According to PBEsol, NbTa2VC4 in P4/mmm has a ΔHf of -0.60 eV per atom.
According to PBEsol, Ga2SrSe2Te2 in Cccm (on the lattice of BaGa2Se2Te2) (remark: doubtful) has a static relative permittivity of 13.7.
According to SevenNet-l3i5 (machine-learned potential), GaIn2Au3O6 in C2/m (remark: without LO-TO splitting) has a highest-frequency Γ mode without LO–TO splitting of 596 cm-1.
According to PBEsol, PbAgKF6 in P312 has a theoretical lowest direct band-gap energy E_dir of 0.960 eV.
According to HSE06, Ag3Ni in Pmmm has a bulk modulus of 106 GPa.
According to PBEsol, Zn2SeTe in P3m1 has a lowest zone-centre optic mode frequency (negative when imaginary) of 34.74 cm-1.
At the PBEsol level, NiZr2Y in P4mm shows a single-crystal elastic constant C13 of 65.47 GPa, a single-crystal elastic constant C33 of 109.0 GPa, a single-crystal elastic constant C44 of 40.61 GPa, an isotropically averaged Drude plasma energy of 3.809 eV, a Drude plasma frequency for light polarized in the basal plane of 4.029 eV and an unscreened plasma frequency along c of 3.327 eV.
At the HSE06 level, VTa3N2 in P3m1 (remark: doubtful: it includes the strain energy of another functional's geometry) shows a ΔHf of -0.90 eV per atom.
At the MS1 level, Co2MoTi3 in Fmm2 shows an average DOS within approximately ±0.2 eV of the Fermi level of 1.233 states/eV per atom.
At the r2SCAN level, Ru4TiY3 in P4/mmm shows a theoretical band-gap energy of 0.00 eV.
According to PET-OMat-S (machine-learned potential), Al2AuNb in P4/mmm (-1% biaxial strain in the (100) plane) has an energy difference ΔE with respect to the unstrained lattice of 2.134 meV/atom and a half-trace of the in-plane stress tensor (compression negative) of -2.103 GPa.
At the HSE06 level, K2NiF4-type dicalcium silicate (+1% biaxial strain in the (100) plane) shows a lowest zone-centre optic mode frequency (negative when imaginary) of 192.2 cm-1.
According to HISS, magnesium molybdate in P2_1/c (remark: without LO-TO splitting) has a highest-frequency Γ mode without LO–TO splitting of 1072 cm-1.
At the HSE06 level, Al4AsSb3 in I-42m shows a theoretical band-gap energy of 1.68 eV.
At the LAK level, Na4K4SOSe2 in I4mm shows an atomic volume of 25.2 Å³ per atom.
According to LDA, Mo2WSe2Te4 in P-6m2 (-4.5% biaxial strain in the (0001) plane) has an energy difference ΔE with respect to the unstrained lattice of 61.74 meV/atom and a half-trace of the in-plane stress tensor (compression negative) of -10.18 GPa.
According to PBEsol, Ga3As2Sb in P3m1 has a lowest zone-centre optic mode frequency (negative when imaginary) of 44.18 cm-1, an average lattice thermal conductivity at 300 K of 19.94 W m-1 K-1, an in-plane (⊥ c) lattice thermal conductivity at 300 K of 21.34 W m-1 K-1, a c-axis component of the lattice thermal conductivity tensor at 300 K of 17.12 W m-1 K-1 and an average lattice thermal conductivity of the isotopically pure crystal at 300 K of 20.33 W m-1 K-1.
According to LAK, Tl2LiRbBrCl3 in Pm has a directionally averaged hole effective mass (harmonic mean) of 1.644 mₑ.
At the PBEsol level, TaPt2Cu in Pmmm shows a bulk modulus of 255 GPa.
According to HSE06, Al3InAs2P2 in P3m1 has a theoretical band-gap energy of 2.17 eV.
According to vdW-DF-cx, PtZr2HfS8 in C2/m has a theoretical band-gap energy of 0.32 eV.
As measured, unstrained ZnO (P63mc) has a thermal conductivity of 54 W/(m K) (single crystal, along c, 300 K). As measured, unstrained ZnO (wurtzite, P63mc) has a thermal conductivity of 0.54 W/(cm K) (approximate value) and a thermal conductivity of 60 W/(m K) (in the basal plane). At the PET-OMat-S (machine-learned potential) level, ZnO in F-43m (+4.5% uniaxial strain along [001]) shows an average lattice thermal conductivity at 300 K of 48.69 W m-1 K-1, an in-plane (⊥ c) lattice thermal conductivity at 300 K of 45.87 W m-1 K-1, a c-axis component of the lattice thermal conductivity tensor at 300 K of 54.33 W m-1 K-1 and an average lattice thermal conductivity of the isotopically pure crystal at 300 K of 53.11 W m-1 K-1.
According to HSE03, HgPbS2 in Pmc2_1 has a theoretical band-gap energy of 1.81 eV.
According to PBEsol, YPd4Ag in F-43m has an atomic volume of 17.0 Å³ per atom.
At the r2SCAN level, Ga3AlRu4 in Im-3m shows a ρ of 9.893 g cm⁻³, an average distance from each atom to its closest neighbor of 2.594 Å, a unit-cell edge length a of 5.991 Å, a mean Al–neighbor distance (8 nearest neighbors) of 2.594 Å and a mean Ga–neighbor distance (8 nearest neighbors) of 2.594 Å.
Experiment gives unstrained BiMgBaF (LaOAgS-type (1111) tetragonal, P4/nmm) a band gap of 0.9 eV (powder, diffuse reflectance). According to PBEsol, BiMgBaF in P4/nmm (+2% biaxial strain in the (001) plane) has a theoretical band-gap energy of 0.97 eV.
According to r2SCAN, Pt5Ti in Cmmm has an atomic volume of 15.1 Å³ per atom.
According to r2SCAN+SOC, Sn3Be3Se4Te2 in P3m1 has a theoretical band-gap energy of 0.00 eV.
At the r2SCAN level, Zn2BaO3 in Immm shows a directionally averaged hole effective mass (harmonic mean) of 0.939 mₑ.
At the mBEEF level, Fr5HCl4 in I4/m shows a ΔHf of -1.80 eV per atom.
According to MS-PBEl, LiZrCu4 in F-43m has an atomic volume of 13.8 Å³ per atom.
According to LDA, RbPt2Se3 in R-3m has an atomic volume of 25.4 Å³ per atom.